Ba3Hf2MnO9 (space group P-3m1) by HSE06 -> computed widest DOS gap near the Fermi level EF 3.721 eV, computed HOMO-LUMO gap 3.721 eV, maximum local spin moment 2.776 Bohr magnetons
chalcopyrite zinc silicon arsenide (space group I-42d), Hg_{Zn}, 1-in-16 replacement by HSE06 -> computed widest DOS gap near the Fermi level EF 1.823 eV, computed HOMO-LUMO gap 1.823 eV [lab value: undoped ZnSiAs2 (I-42d): band gap 1.74 eV]
delafossite ScCuO2 (space group R-3m), Pt substituting for Sc, 1 in 7 by HSE06 (remark: doubtful) -> computed widest DOS gap near the Fermi level EF 1.319 eV [lab value: undoped ScCuO2 (3-layer polytype, R-3m): optical gap 3.88 eV (powder, UV-vis absorption spectra)]
Cd8SSeTe6 (space group Cm) by evGW0@PBEsol -> computed widest DOS gap near the Fermi level EF 0.885 eV, computed HOMO-LUMO gap 0.885 eV
GaI4Y (space group C2/m), neutral O_{i}, 36 atoms per supercell by LDA -> computed widest DOS gap near the Fermi level EF 0.974 eV, computed HOMO-LUMO gap 0.974 eV
lanthanum yttrium oxide (space group P3m1) by PBEsol -> computed widest DOS gap near the Fermi level EF 3.990 eV, computed HOMO-LUMO gap 3.990 eV
PbRb2S4Th (space group P2/m), neutral Pb_{Th}, 32 atoms per supercell by LDA -> computed widest DOS gap near the Fermi level EF 2.206 eV, computed HOMO-LUMO gap 0.000 eV
NbO5Ta (space group C2), neutral V_{O} (site 1 of 6), 28 atoms per supercell by HSE06 -> computed widest DOS gap near the Fermi level EF 3.041 eV, computed HOMO-LUMO gap 1.045 eV
zinc telluride (space group P6422), Be_{Zn}, 1-in-12 replacement by PBEsol -> computed widest DOS gap near the Fermi level EF 0.598 eV, computed HOMO-LUMO gap 0.598 eV [lab value: undoped ZnTe (phase not stated): band gap 2.26 eV (300 K, direct; zincblende and wurtzite not distinguished)]
Bi2MgNi2Zr (space group Fdd2), Ta_{Zr}, 1-in-4 replacement by MS-B86bl -> computed widest DOS gap near the Fermi level EF 0.261 eV, computed HOMO-LUMO gap 0.000 eV
cesium strontium fluoride (space group P4/mbm), neutral V_{F} (2-fold site), 30 atoms per supercell by r2SCAN+D4 -> computed widest DOS gap near the Fermi level EF 5.385 eV, computed HOMO-LUMO gap 1.003 eV
Al3As2Ga3Sb4 (space group Pm), neutral Ga_{Sb} (site 3 of 4), 24 atoms per supercell by HSE06 -> computed widest DOS gap near the Fermi level EF 0.397 eV, computed HOMO-LUMO gap 0.000 eV
CuInS5Zn3 (space group P1) by HSE06 -> computed widest DOS gap near the Fermi level EF 2.186 eV, computed HOMO-LUMO gap 2.186 eV
ordered In2S1.5Se1.5 (space group Cm), neutral V_{In} (site 1 of 4), 30 atoms per supercell by PBEsol (remark: doubtful) -> computed widest DOS gap near the Fermi level EF 0.449 eV
fergusonite yttrium niobate (space group C2/c), Mo_{Y}, 1-in-4 replacement by GW (G₀W₀@r2SCAN) (remark: doubtful) -> computed widest DOS gap near the Fermi level EF 2.547 eV [lab value: undoped YNbO4 (monoclinic fergusonite, C2/c): band gap 4.55 eV (powder, UV-vis diffuse reflectance)]
iridium(III) sulfide (space group Pbcn), Pb_{Ir}, 1-in-16 replacement by r2SCAN+rVV10 -> computed widest DOS gap near the Fermi level EF 0.708 eV, computed HOMO-LUMO gap 0.000 eV